Calculated properties

* Ag3As2Sr (#12): r²SCAN ΔH_f -0.45 eV atom⁻¹
* Al2CS (#122): r2SCAN+rVV10 ΔH_f -0.73 eV atom⁻¹
* Pt2Si2Y (#129): r²SCAN ΔH_f -1.17 eV atom⁻¹
* MnPt2Se6 (P-31m): r²SCAN ΔH_f -0.51 eV atom⁻¹
* LaPt4B (P6/mmm): r²SCAN ΔH_f -0.89 eV atom⁻¹
* Cu2PdTi2 (#71): r²SCAN ΔH_f -0.25 eV atom⁻¹
* A15 trichromium silicide: GGA-PBEsol ΔH_f -0.40 eV atom⁻¹ [observed: formation enthalpy -30 kcal/mol (298 K)]
* CMn5Si (#63): r²SCAN ΔH_f -0.18 eV atom⁻¹
* LiNi2O4 (#74): r2SCAN+U ΔH_f -1.23 eV atom⁻¹
* Ge2PtSm (#71): r²SCAN ΔH_f -0.97 eV atom⁻¹
* Mn5NdO15Sr4 (#12): r²SCAN ΔH_f -2.69 eV atom⁻¹
* Fe13Ir3 (P4/mmm): r²SCAN ΔH_f -0.13 eV atom⁻¹
* SrAg3Sb2 (C2/m): r²SCAN ΔH_f -0.41 eV atom⁻¹
* FeCo3Ga4 (Im-3m): r²SCAN ΔH_f -0.13 eV atom⁻¹
* cubic Laves phase Ni2Y: r²SCAN ΔH_f -0.37 eV atom⁻¹
* wurtzite boron nitride: r²SCAN ΔH_f -1.30 eV atom⁻¹ [observed: formation enthalpy -263.2 kJ/mol, or -1.364 eV/atom (powder, 298.15 K, fluorine bomb calorimetry)]